First-principles data

the Boltzmann equation for a metal (on r2SCAN's electron-phonon coupling, with PBEsol's spin-orbit correction) gives Au4CaCu2 [I4/mmm, #139] a mean free path of electrons at 300 K in r2SCAN, with any correction for spin-orbit coupling of 11.0 nm, a phonon-limited resistivity at 300 K in r2SCAN, with any correction for spin-orbit coupling of 13.16 μΩ cm, a resistivity at 300 K of a square wire 8 nm wide in r2SCAN, with any correction for spin-orbit coupling of 28.2 μΩ cm, a Drude lifetime of the electrons at 300 K of 12.2 fs, a ratio of the highest to the lowest resistivity by direction in r2SCAN, with any correction for spin-orbit coupling of 1.21 and a phonon-limited resistivity at 300 K along the best direction in r2SCAN, with any correction for spin-orbit coupling of 12.40 μΩ cm.
DFT (r2SCAN) gives GdAl2 [Fd-3m] a mean screening shift of Al 2p3/2 of 0.08 eV.
DFT (r2SCAN) predicts that zinc silicate [R-3, #148] has a volume of 12 Å³/atom. Experimentally, Zn2SiO4 (R-3) has a volume of 12.52 Å³/atom (diffraction).
DFT (r2SCAN) predicts that F6MgPd [Fm-3m, #225] has a bulk modulus of 81 GPa.
hybrid DFT (HSE06) predicts that O4Sr2V [Fd-3m, #227] has an energy of formation of -2.7 eV/atom.
DFT (r2SCAN) predicts that Au4In3Pb3 [P3m1, #156] has a shear modulus of 18 GPa and a Young's modulus of 49 GPa.
r2SCAN+rVV10 gives a (211)-oriented surface of lead sulfide [Pnma, #62] (remark: perhaps lowered by a distortion) a surface energy of 0.4 J/m2.
r2SCAN+rVV10 gives Bi2Ni3S2 [C2/m, #12] a density of 8.66 g/cm³, an energy above competing phases of -15 meV/atom, a cohesive energy of 4.02 eV/atom and a states at Fermi level of 0.30 per eV per atom. As measured, Bi2Ni3S2 (parkerite, Pmc21) has a density of 8.4 g/cm³.
DFT (r2SCAN) gives N4Sc4Ti [I4/m, #87] a net moment of 0.0 μB/atom.
r2SCAN+U gives FeMnO3 [Ibca, #73] a density of 5.00 g/cm³ and an energy above competing phases of 17 meV/atom. Experiment gives FeMnO3 (bixbyite, Ia-3) a density of 5.032 g/cm³ (X-ray).
DFT (r2SCAN) gives CCoNd2 [Immm, #71] (remark: 4f moments left out) a largest atomic moment of 1.09 μB, a magnetisation of 0.00 T, a size of the spin polarisation at Fermi level of 0.00 % and a lead of parallel spins over the best other order of -47 meV per magnetic atom.
G₀W₀@r2SCAN predicts that praseodymium indate [Pnma, #62] (remark: 4f levels left out) has a computed least direct gap by G0W0, before the exciton of 4.69 eV.
r2SCAN+rVV10 gives Ir2Sn2Sr [P4/nmm, #129] a bulk modulus of 121 GPa.
r2SCAN+rVV10 predicts that the (10-1) surface of Au2TeS2 [C2/m] has a work function of 5.0 eV.
DFT (r2SCAN) predicts that Ca3YZn4 [P4/mmm, #123] has a bulk modulus of 42 GPa.
DFT (r2SCAN) gives HfSnO4 [P2/c] (temperature: 300) a lattice thermal conductivity in its best direction at 300 K by the Boltzmann equation in r2SCAN of 18.71 W/(m K), a mean lattice thermal conductivity with one isotope of each element at 300 K by the Boltzmann equation in r2SCAN of 16.06 W/(m K), a share of the heat-carrying phonons' scattering that is by four-phonon collisions at 300 K by the Boltzmann equation in r2SCAN of 2.8 %, a free path beyond which half of the heat is carried at 300 K by the Boltzmann equation in r2SCAN of 76.9 nm, a lattice thermal conductivity along a at 300 K by the Boltzmann equation in r2SCAN of 16.68 W/(m K) and a lattice thermal conductivity along b at 300 K by the Boltzmann equation in r2SCAN of 12.52 W/(m K).